DFT results

Q: What does DFT (r2SCAN) give for KBa₂O₆I (R3̄)?
A: The lattice constant a is 6.213 Å and the lattice constant c is 14.61 Å.

Q: What does DFT (r2SCAN) give for Ga_Al in Ti₃Ir₂NiAl₃ (P6̄2m) (1 of 9 replaced)?
A: The lattice constant a is 7.114 Å, the lattice constant c is 3.016 Å, the doped-site bond distance d_avg, averaged over the 2 nearest neighbours is 2.412 Å and the change in average atomic volume is -0.136 %.

Task: estimate the DFT (r2SCAN) result for Zn_Mn in Mn₂VPO₇ (Cm) (1 of 8 replaced).
Answer: lattice constant a 6.433 Å, cell length b 8.557 Å, lattice constant c 4.802 Å, doped-site bond distance d_avg, averaged over the 6 nearest neighbours 2.133 Å and change in average atomic volume -0.519 %

Task: estimate the DFT (r2SCAN) result for Br_S (site 3 of 3) in Cd₅ZnS₅Se (R3) (1 of 10 replaced).
Answer: lattice constant a 7.224 Å, lattice constant c 20.50 Å, doped-site bond distance d_avg, averaged over the 4 nearest neighbours 2.877 Å and change in average atomic volume 3.402 %

Q: What does DFT (r2SCAN) give for double perovskite Sr₂InSbO₆?
A: The lattice constant a is 5.736 Å, the cell length b is 5.754 Å and the lattice constant c is 9.926 Å.

Task: estimate the DFT (r2SCAN) result for VNi₅ (Cmmm).
Answer: lattice constant a 3.498 Å, cell length b 10.40 Å and lattice constant c 3.530 Å

Task: estimate the DFT (r2SCAN) result for Mn_Cu in LaNi₃Cu₂ (P6/mmm) (1 of 12 replaced).
Answer: lattice constant a 5.064 Å, lattice constant c 3.932 Å, doped-site bond distance d_avg, averaged over the 6 nearest neighbours 2.460 Å and change in average atomic volume 0.716 %

Task: estimate the DFT (r2SCAN) result for NbWSi₃C₅ (P3m1).
Answer: lattice constant a 3.142 Å and lattice constant c 13.54 Å

Q: What does DFT (r2SCAN) give for Hf substituting for W in WAl5 (C2/c) (1 in 6)?
A: The lattice constant a is 8.535 Å, the cell length b is 4.930 Å, the lattice constant c is 9.228 Å, the doped-site bond distance d_avg, averaged over the 12 nearest neighbours is 2.825 Å and the change in average atomic volume is 1.765 %.

Task: estimate the r2SCAN+D3(BJ) result for Cd substituting for In in InGa5S6 (P3m1) (1 in 4).
Answer: lattice constant a 3.643 Å, lattice constant c 23.26 Å, doped-site bond distance d_avg, averaged over the 4 nearest neighbours 2.516 Å and change in average atomic volume -0.301 %

Q: What does DFT (r2SCAN) give for Ca_Nb in NbRu₂Al (Fm3̄m) (1 of 8 replaced)?
A: The lattice constant a is 6.174 Å, the doped-site bond distance d_avg, averaged over the 8 nearest neighbours is 2.759 Å and the change in average atomic volume is 0.966 %.

Q: What does DFT (r2SCAN) give for CdHgS₂ (R3m)?
A: The lattice constant a is 4.184 Å, the lattice constant c is 20.43 Å, the theoretical density is 6.066 g/cc, the mean distance to the closest neighbouring atom is 2.555 Å and the shortest interatomic distance d_min is 2.550 Å.

Q: What does DFT-PBEsol give for Cl_O (4-fold site) in A-type Gd₂O₃ (1 of 18 replaced)?
A: The lattice constant a is 3.756 Å, the lattice constant c is 5.907 Å, the doped-site bond distance d_avg, averaged over the 4 nearest neighbours is 2.586 Å and the change in average atomic volume is 4.213 %.

Task: estimate the DFT-PBEsol result for Pb_Ga in La₅Ru₂Ga (Fmmm) (1 of 4 replaced).
Answer: lattice constant a 11.05 Å, cell length b 11.05 Å, lattice constant c 13.95 Å, doped-site bond distance d_avg, averaged over the 10 nearest neighbours 3.419 Å and change in average atomic volume 1.734 %

Q: What does DFT (r2SCAN) give for SrCuAs (P6₃/mmc)?
A: The lattice constant a is 4.246 Å and the lattice constant c is 8.570 Å.
As measured, it has a = 4.273 Å (X-ray diffraction).

Q: What does DFT (r2SCAN) give for Ti_Si in fluorite-type CoSi₂ (1 of 16 replaced)?
A: The lattice constant a is 5.349 Å, the doped-site bond distance d_avg, averaged over the 4 nearest neighbours is 2.346 Å and the change in average atomic volume is 1.919 %.

Q: What does DFT (r2SCAN) give for Li_Si in A15 Mo₃Si (1 of 8 replaced)?
A: The lattice constant a is 4.883 Å, the doped-site bond distance d_avg, averaged over the 12 nearest neighbours is 2.731 Å and the change in average atomic volume is -0.111 %.

Task: estimate the r2SCAN+D3(BJ) result for N_S (next to 3 Mo) in TiMo₃S₂Se₆ (Cm) (1 of 4 replaced).
Answer: lattice constant a 26.06 Å, cell length b 3.283 Å, lattice constant c 5.717 Å, doped-site bond distance d_avg, averaged over the 3 nearest neighbours 1.987 Å and change in average atomic volume -0.661 %

Task: estimate the HSE06+D3 result for Te_S (site 1 of 4) in SbS₂ (C2/m) (4.17% Te doping).
Answer: lattice constant a 15.22 Å, cell length b 3.916 Å, lattice constant c 11.94 Å, doped-site bond distance d_avg, averaged over the 3 nearest neighbours 2.907 Å and change in average atomic volume 2.534 %

Q: What does DFT-PBEsol give for Cr₅B₆ (Cmmm)?
A: The lattice constant a is 2.912 Å, the cell length b is 20.70 Å and the lattice constant c is 2.884 Å.

Q: What does DFT (r2SCAN) give for Hf2NbC3 (P-3m1)?
A: The lattice constant a is 3.237 Å and the lattice constant c is 7.933 Å.

Q: What does DFT (r2SCAN) give for Ga_Zn (site 1 of 2) in beta-ZnP₂ (1 of 8 replaced)?
A: The lattice constant a is 8.700 Å, the cell length b is 7.241 Å, the lattice constant c is 7.672 Å, the doped-site bond distance d_avg, averaged over the 4 nearest neighbours is 2.373 Å and the change in average atomic volume is 0.067 %.

Task: estimate the DFT-PBEsol result for NbCo₆Al₅ (Cmmm).
Answer: lattice constant a 4.068 Å, cell length b 12.19 Å and lattice constant c 5.714 Å

Q: What does r2SCAN+D3(BJ) give for Sb_W (next to 6 S) in W₃VS₇Te (P1) (1 of 6 replaced)?
A: The lattice constant a is 3.293 Å, the cell length b is 5.659 Å, the lattice constant c is 12.90 Å, the doped-site bond distance d_avg, averaged over the 6 nearest neighbours is 2.555 Å and the change in average atomic volume is 4.175 %.